DFT results

SCAN gives LaMnBiO [P4/nmm] (at 4 GPa) a conduction-band effective mass of 2.94 mₑ.
SCAN gives HfTiN2 [P-6m2] an atomic volume of 10.5 Å³ per atom.
GGA-PBEsol predicts that Mg₂PCl [R3m] (remark: doubtful: the gap is so narrow that the bands may be inverted) has a conduction-band effective mass of 0.16 mₑ.
GGA-PBE gives BaCd2Sb2 [P-3m1] a Hill shear modulus of 16.61 GPa, a Young's modulus (Voigt–Reuss–Hill average) of 43.18 GPa, an elastic constant C11 of 67.96 GPa, an elastic constant C12 of 22.53 GPa, an elastic constant C13 of 21.45 GPa and an elastic constant C33 of 57.54 GPa.
GGA-PBE predicts that K₃Cd₂Cl₇ [I4/mmm] (-0.75% biaxial strain in the (100) plane) has an atomic volume of 29.9 Å³ per atom.
GGA-PBEsol gives alpha-ZrSi a mass density of 5.734 g cm⁻³, an average nearest-neighbor distance ⟨dNN⟩ of 2.588 Å, a unit cell dimension a of 6.942 Å, a b-axis length of 3.774 Å, a unit-cell parameter c of 5.275 Å and an avg. NN distance at the Si site (9 neighbors) of 2.699 Å. Experimentally, it has a density of 5.65 g/cm³ (FeB type, x-ray) and a = 6.968, b = 3.778, c = 5.291 Å (diffraction, on the paper's own axes).
GGA-PBE gives gamma-AgI (+3% biaxial strain in the (001) plane) (remark: doubtful) an ε(0) of 7.7. Measurements on unstrained AgI (zinc blende, F-43m) find a static permittivity of 7.
GGA-PBEsol predicts that PbHfO3 [P4mm] (on the lattice of PbTiO3) has a calculated band gap of 2.17 eV. Experiment gives unstrained PbHfO3 (perovskite, Pbam) a band gap of 3.4 eV (optical measurement).
r²SCAN predicts that Nb₂RuCo [P4/mmm] has a N(E) within ~0.4 eV of EF of 0.691 states/eV per atom and a largest local spin magnetic moment μ_spin of 1.687 Bohr magnetons.
MACE-MPA-0+D3(BJ) (machine-learned potential) gives anti-Ruddlesden-Popper Ba₄Sb₂O (remark: without LO-TO splitting) a maximum zone-center phonon frequency (no LO-TO splitting) of 183 cm^-1.
HSEsol gives MgZnO2 [Pmc21] a calculated Eg (direct) of 3.733 eV. In experiments on MgZnO2 (alloy, P63mc), the band gap is 4.5 eV (film).
LDA gives HgZnTe₂ [P3m1] a mass density of 7.131 g cm⁻³, an average nearest-neighbor distance ⟨dNN⟩ of 2.673 Å, a unit cell dimension a of 4.402 Å, a unit-cell parameter c of 36.16 Å and an avg. NN distance at the Te site (4 neighbors) of 2.704 Å.
CHGNet 0.3.0 (machine-learned potential) predicts that ZrNb3C4 [R-3m] (-1% biaxial strain in the (0001) plane) has an atomic volume of 11.7 Å³ per atom.
Stillinger-Weber (force field) gives Zn₃SSeTe [P3m1] an atomic volume of 23.9 Å³ per atom.
SevenNet-l3i5 (machine-learned potential) gives Sr₂TiRuO₆ [P4/mbm] (+2% biaxial strain in the (001) plane) an atomic volume of 12.7 Å³ per atom.
GGA-PBE predicts that CoCrO₄ [Cmcm] (+0.8% biaxial strain in the (010) plane) has an atomic volume of 11.9 Å³ per atom. Experiment gives unstrained CoCrO4 (Cmcm) a volume of 11.92 Å³/atom (diffraction).
GGA-PBE gives H2TaNbO6 [R3] (remark: doubtful: it includes the strain energy of another functional's geometry) an enthalpy of formation of -1.73 eV per atom.
LDA predicts that δ2-MoN (remark: doubtful: it includes the strain energy of another functional's geometry) has an enthalpy of formation of -0.84 eV per atom. When MoN (phase not stated) is measured, the formation enthalpy is -70 kJ/mol.
PET-MAD-S 1.6 (machine-learned potential) predicts that Li₂CuGaAs₂ [R3m] (at 10 GPa) has an atomic volume of 14.8 Å³ per atom.
Vashishta (force field) gives alpha-quartz SiO₂ [P3₂21] (+2% uniaxial strain along [11-20]) an E(ε) − E(0) of 0.899 meV/atom and a uniaxial stress σ (positive in tension) of 1.123 GPa.
LDA predicts that NbSSe [P-6m2] has an atomic volume of 19.7 Å³ per atom.
r²SCAN gives Sr₂ZrHfO₆ [P4/mmm] a calculated band gap of 3.99 eV.
GGA-PBE predicts that NdFeC₂ [P4₁] has an atomic volume of 13.2 Å³ per atom.
GGA-PBEsol predicts that Pb₃SSeTe [P3m1] has an atomic volume of 29.0 Å³ per atom.